We ran PBEsol on TaNi2As2 (tantalum nickel arsenide) (P-3m1, no. 164) (at the lattice parameters of HfNi2As2) and found that its calculated bandgap is 0.00 eV.
When γ-nitrogen (N) is calculated with B1WC, the calculated bandgap is 8.76 eV. In experiments on N2 (Pa-3), the optical gap is 8.5 eV (film, 6 K, VUV absorption).
We ran HSE12 on Sn3Ge2SiN8 (R3m, no. 160) (under 3 GPa pressure) and found that its calculated bandgap is 2.45 eV.
When intermetallic Ti3Ru2Ir (P4/mmm, no. 123) is calculated with HSE06, the calculated bandgap is 0.00 eV.
We ran vdW-DF-cx on YTiB4 (yttrium titanium boride) (Immm, no. 71) and found that its calculated bandgap is 0.00 eV.
We ran HSE12 on beta-lead(II) oxide (Pbcm, no. 57) ((100) in-plane biaxial strain of +1%) and found that its calculated bandgap is 3.25 eV. When unstrained PbO (Pbcm) is measured, the band gap is 2.7 eV (at an unstated temperature).
We ran PBEsol+DMFT on intermetallic TaPt2Ni (I4/mmm, no. 139) and found that its calculated bandgap is 0.00 eV.
We ran LDA on rocksalt zirconium carbide (Fm-3m, no. 225) ((110) biaxial strain, ε∥ = +3%, ε⊥ = 0) and found that its calculated bandgap is 0.00 eV.
We ran M06-2X on CdAlSbSe (R3m) and found that its calculated bandgap is 3.33 eV.
We ran HSE06 on InAl3As3Bi (P3m1, no. 156) and found that its calculated bandgap is 0.42 eV.
We ran r²SCAN on Li2ScBS4 (I-4, no. 82) and found that its calculated bandgap is 2.62 eV.
When ZrTiNb2N4 (Pmmm) (on the lattice of ZrTiV2N4) is calculated with HSEsol, the calculated bandgap is 0.00 eV.
When InAlPAs (R3m, no. 160) ((0001) in-plane biaxial strain of -0.5%) is calculated with HSE06, the calculated bandgap is 2.07 eV.
We ran HSEsol+SOC on intermetallic Hg2PtCu3 (P-3m1, no. 164) and found that its calculated bandgap is 0.00 eV.
When LiMgSb (lithium magnesium antimonide) (P6_3mc, no. 186) is calculated with TASK, the calculated bandgap is 2.28 eV.
When 2H-zinc selenide is calculated with HSE06, the calculated bandgap is 2.47 eV. When ZnSe (P63mc) is measured, the band gap is 2.8 eV (wurtzite, 300 K, direct).
We ran HISS on VNi6Bi (P4/mmm) (-2% biaxial strain in the (001) plane) and found that its calculated bandgap is 0.00 eV.
When magnesium selenide (P4_2/mnm, no. 136) (under 3 GPa pressure) is calculated with r²SCAN0, the calculated bandgap is 4.87 eV. As measured, MgSe (zincblende, F-43m) at ambient pressure has a band gap of 4.0 eV.
We ran r²SCAN+rVV10 on intermetallic NiAuSn2 (P-3m1, no. 164) and found that its calculated bandgap is 0.00 eV.
When Cs2NaAlBr3F3 (Fmm2, no. 42) is calculated with HSE06, the calculated bandgap is 5.10 eV.
We ran HSE06 on intermetallic LaPt2Zn3 (P6/mmm, no. 191) (at the lattice parameters of SrPt2Zn3) and found that its calculated bandgap is 0.00 eV.
When BaVSbO6 (P312) is calculated with B3PW91, the calculated bandgap is 3.36 eV.
We ran LDA on intermetallic LaAgCuGa3 (P-6m2, no. 187) and found that its calculated bandgap is 0.00 eV.
We ran HSE06 on Cs4AuLiAs2 (cesium gold lithium arsenide) (C2/m, no. 12) and found that its calculated bandgap is 1.69 eV.
We ran HSE06 on Ge2As2Te5 (P-3m1, no. 164) ((10-10) in-plane biaxial strain of -1.6%) and found that its calculated bandgap is 0.27 eV.
When Be3Hg2Se3Te2 (Cm, no. 8) is calculated with mTASK, the calculated bandgap is 1.35 eV.
We ran GW (G0W0 from LDA) on potassium sulphide (Fm-3m, no. 225) (uniaxially strained by +3% along [111]) and found that its calculated bandgap is 4.06 eV.
We ran PBEsol+DMFT on CuCrSe2 (R3m) (at 10 GPa) and found that its calculated bandgap is 0.00 eV.
When magnesium metagermanate (P2_1/m, no. 11) ((001) in-plane biaxial strain of +1.2%) is calculated with HSE06+D3, the calculated bandgap is 5.12 eV. When unstrained MgGeO3 (Pbca) is measured, the optical gap is 5.68 eV (polycrystal, 295 K, diffuse reflectance).
When intermetallic V2MoAu (P4/nmm, no. 129) is calculated with PBEsol+SOC, the calculated bandgap is 0.00 eV.
When BaSrAuAs (barium strontium gold arsenide) (F-43m, no. 216) is calculated with LDA, the calculated bandgap is 0.38 eV.
When AgPN2 (I-42d, no. 122) (under 16 GPa pressure) is calculated with ωB97X, the calculated bandgap is 8.89 eV.